| Compound | Space group | Case | Theory | V/N [Å³/atom] | experimental value |
|---|---|---|---|---|---|
| Cs2AuInBr6 | I4/mmm | - | MACE-MPA-0 (machine-learned potential) | 38.8 | - |
| SiCN$_{2}$H$_{5}$BrCl$_{2}$ | Pmm2 | under 0.5 GPa | rev-vdW-DF2 | 14.6 | - |
| AuInCl4 | C2/m | - | PBE+D3(BJ) | 25.7 | - |
| InB$_{5}$N$_{4}$P$_{2}$ | Cm | - | rev-vdW-DF2 | 12.2 | - |
| Nb$_{3}$V$_{2}$N$_{5}$ | I4/mmm | -0.5% (001) biaxial strain | DFT-PBEsol | 9.7 | - |
| ZrHg$_{3}$ | Pm-3m | - | MACE-MPA-0 (machine-learned potential) | 22.1 | volume = 20.79 Å³/atom (diffraction) |
| FeB-type TiSi | Pnma | +2.4% biaxial strain in the (100) plane | PET-OMAD-S (machine-learned potential) | 14.9 | - |
| wurtzite indium antimonide | - | uniaxially strained by +1.5% along [1-100] | DFT (LDA) | 34.0 | unstrained InSb (F-43m): volume = 33.98 Å³/atom (diffraction) |
| Li$_{2}$PbPBi | P4mm | - | PET-OMAD-S (machine-learned potential) | 23.8 | - |
| trigonal selenium | - | -3.6% (10-10) biaxial strain | PET-OMat-S+D3(BJ) (machine-learned potential) | 24.6 | unstrained Se (P3121): volume = 26.10 Å³/atom (diffraction) |
| Ni$_{8}$CO | P4/mmm | - | DFT-PBEsol | 10.1 | - |
| Bi$_{2}$InGaO$_{6}$ | P-6m2 | - | DFT-PBE | 14.9 | - |